Simulation summary

In3Al3Sb3PAs2 (Cm), at 0.5 GPa; GGA-PBE; volume per atom: 28.9 Å³/atom
trigonal ScTlMo2O8 (P-3m1, No. 164), uniaxial strain ε = -1.2% along [0001]; GGA-PBEsol; average Poisson strain: 0.196 %
hexagonal MgPb3 (P-6m2, No. 187); RPBE; Debye temperature from elastic wave velocities: 95.64 K
trigonal W2Hf2SeTe7 (P3m1, No. 156); MACE-MPA-0 (machine-learned potential) (remark: doubtful: it includes the strain energy of another functional's geometry); formation energy: -0.41 eV per atom
InS (P-6m2), +1.5% biaxial strain in the (0001) plane; PET-MAD-S 1.6+D3(BJ) (machine-learned potential); volume per atom: 26.7 Å³/atom [experiment: unstrained InS (Pnnm): volume 23.29 Å³/atom (diffraction)]
hexagonal NaMg14V (P-6m2, No. 187), +1.6% equibiaxial strain in (0001); GGA-PBEsol; density of electronic states g(E) within roughly 0.4 eV on either side of the Fermi level: 0.532 states/eV per atom; spin polarisation of the electronic states near the Fermi level: 11.72 %; maximum site-projected spin moment: 2.563 Bohr magnetons; strain energy: 2.875 meV atom⁻¹; average in-plane normal stress (+ tensile, − compressive): 1.266 GPa
trigonal Co3Ni4Ge4 (P3m1, No. 156), +1% equibiaxial strain in (11-20); PET-OMat-S (machine-learned potential); volume per atom: 12.5 Å³/atom
A-type Y2O3 (P-3m1), at 5 GPa; GLLB-SC; hole effective mass (harmonic mean over directions): 1.139 m0